We ran PBE on rhombohedral Ru₃Pt (space group R3̄m) (-4.5% [11̄00] uniaxial strain) and found that its electronic density of states near the Fermi level (within about 0.2 eV) is 1.043 states/eV per atom, its Fermi velocity averaged over the Fermi surface is 5.012 10⁵ m/s, its E_strained − E_unstrained is 47.65 meV/atom and its uniaxial stress (tension positive) is -24.02 GPa.

When orthorhombic YLaTe₆ (space group Amm2) (biaxially strained by +2.4% in the (001) plane) is calculated with PBE+D3(BJ) (remark: doubtful), the electronic density of states near the Fermi level (within about 0.2 eV) is 0.315 states/eV per atom and the E_strained − E_unstrained is 14.22 meV/atom.

When face-centered cubic Pd is calculated with r²SCAN+rVV10, the electronic density of states near the Fermi level (within about 0.2 eV) is 2.015 states/eV per atom, the Fermi velocity averaged over the Fermi surface is 2.975 10⁵ m/s, the polycrystalline shear modulus in the Voigt-Reuss-Hill approximation is 45.55 GPa, the Hill-averaged Young's modulus is 126.8 GPa, the elastic stiffness c11 is 228.1 GPa and the elastic stiffness c12 is 180.2 GPa. Measurements on it find a shear modulus of 43 GPa (polycrystal), a Young's modulus of 113 GPa (polycrystal, 291 K, cast, static or longitudinal vibrations), a C11 of 234.1 GPa and a C12 of 176.1 GPa (0 K, low-temperature limit).

We ran LDA (VWN) on rhombohedral Al₃Pt (space group R3̄m) (in the NiAl₃ lattice) and found that its electronic density of states near the Fermi level (within about 0.2 eV) is 0.309 states/eV per atom and its Fermi velocity averaged over the Fermi surface is 7.606 10⁵ m/s.

When rhombohedral Si₅C₃ (space group R3m) (at a pressure of 2 GPa) is calculated with GFN1-xTB (tight binding) (remark: doubtful: it relaxed to a cell whose proportions differ from the given one's by over 8%), the electronic density of states near the Fermi level (within about 0.2 eV) is 0.307 states/eV per atom.

We ran r²SCAN on trigonal VTiZrN₃ (space group P3m1) (biaxially strained by -2% in the (112̄0) plane) and found that its electronic density of states near the Fermi level (within about 0.2 eV) is 0.479 states/eV per atom.

We ran optB88-vdW on monoclinic GaB₂N₂Sb (space group Cm) (at a pressure of 4 GPa) and found that its electronic density of states near the Fermi level (within about 0.2 eV) is 0.322 states/eV per atom.

We ran LAK on hexagonal PbGe₃ (space group P6₃mc) (in the SnGe₃ lattice) and found that its electronic density of states near the Fermi level (within about 0.2 eV) is 0.089 states/eV per atom.